When trigonal MnSeF (#156) is calculated with r²SCAN+rVV10, the volume per atom is 17.5 Å³/atom.
When orthorhombic Cu₄HgF₁₂ (#71) is calculated with DFT-r2SCAN, the volume per atom is 12.9 Å³/atom.
When LaCu4Zn8 (I4/mmm) is calculated with DFT-r2SCAN, the volume per atom is 14.8 Å³/atom.
We ran DFT-r2SCAN on tetragonal CsCo₂S₂ (#139) and found that its volume per atom is 20.8 Å³/atom.
When orthorhombic Mg₂Pd₅P (#55) is calculated with DFT-r2SCAN, the volume per atom is 14.7 Å³/atom.
We ran r²SCAN+rVV10 on Ba4ZnBi4 (P42/nmc) and found that its volume per atom is 40.9 Å³/atom.
We ran DFT-r2SCAN on monoclinic NaTl₂AsO₄ (#11) and found that its volume per atom is 17.4 Å³/atom.
We ran r²SCAN+rVV10 on triclinic C₁₆H₁₅IN₂ (#2) and found that its volume per atom is 10.2 Å³/atom.
When C9H10ClNO (P-1) is calculated with r²SCAN+rVV10, the volume per atom is 9.4 Å³/atom. Experiment gives it a volume of 10.22 Å³/atom (293 K, diffraction).
We ran DFT-r2SCAN on orthorhombic Gd₂NF₃ (#72) and found that its volume per atom is 15.5 Å³/atom.
We ran r²SCAN+rVV10 on orthorhombic TlMoO₂F₃ (#74) and found that its volume per atom is 16.0 Å³/atom.
When trigonal KLiRuCl₆ (#163) is calculated with r²SCAN+rVV10, the volume per atom is 25.8 Å³/atom.
We ran r²SCAN+U+rVV10 on trigonal RbTlNiBr₆ (#149) and found that its volume per atom is 34.1 Å³/atom.
We ran DFT-r2SCAN on cubic Zr₃Pd₃Bi₄ (#220) and found that its volume per atom is 22.3 Å³/atom.
We ran DFT-r2SCAN on tetragonal SrCaCr₂O₈ (#119) and found that its volume per atom is 14.6 Å³/atom.
We ran DFT-r2SCAN on NaCd2AlS4 (I-42m) and found that its volume per atom is 24.0 Å³/atom.
We ran r²SCAN+rVV10 on orthorhombic Rb₂SrPbSb₂ (#72) and found that its volume per atom is 42.3 Å³/atom.
We ran r²SCAN+U on triclinic Na₂FeO₃ (#2) and found that its volume per atom is 10.8 Å³/atom.
When rhombohedral CsPbCo₂Cl₈ (#148) is calculated with r²SCAN+U+rVV10, the volume per atom is 27.6 Å³/atom.
We ran DFT-r2SCAN on rhombohedral SrLa₂Ir (#160) and found that its volume per atom is 39.9 Å³/atom.
When orthorhombic Zr₂Pd₅Pt (#55) is calculated with DFT-r2SCAN, the volume per atom is 16.0 Å³/atom.
When SrGaCmO4 (I4mm) is calculated with DFT-r2SCAN, the volume per atom is 12.9 Å³/atom.
When orthorhombic Pd₂GeAs (#26) is calculated with DFT-r2SCAN, the volume per atom is 16.7 Å³/atom.
We ran DFT-r2SCAN on monoclinic PdPt₂In₂ (#15) and found that its volume per atom is 17.2 Å³/atom.